Computed values

formula, space group, case, experiment, method, result
barium monoferrite (BaFe2S4), I4/m, -, -, r2SCAN meta-GGA, E_form -1.19 eV per atom
Zr2Ir3Cd2, R-3m, -, -, vdW-DF-C09, N(E) within ~0.2 eV of E_F 0.501 states/eV per atom
hexagonal CoSi (cobalt monosilicide), "P6_3/mmc, #194", -, -, DFT (PBEsol), min. optical phonon freq. at Γ (imag. as negative) 224.5 cm^-1
monoclinic ordered Zr0.5Ti0.5V5, "C2/m, #12", -, -, r2SCAN meta-GGA, E_form 0.11 eV per atom
cubic ordered Mg0.25Cd0.75O, "P-43m, #215", +0.75% [110] uniaxial strain, -, HSE06 hybrid DFT, mass density 5.854 g/cc; mean nearest-neighbour (NN) spacing 2.066 Å; shortest O–X distance (X in the first shell) 1.988 Å; maximum first-shell bond length around oxygen 2.197 Å; mean ε_trans -0.293 %
monoclinic In2Ga4TeS3Se2, "Cm, #8", -, -, r2SCAN+rVV10+SOC, volume 26.4 Å^3/atom
MgGa2PbN4, I-42m, -, -, DFT (PBEsol), min. optical phonon freq. at Γ (imag. as negative) 134.6 cm^-1
cubic Li2TiF6 (lithium hexafluorotitanate), "Fm-3m, #225", -, Li2TiF6 (P42/mnm): volume = 10.64 Å³/atom (diffraction), r2SCAN meta-GGA, volume 12.1 Å^3/atom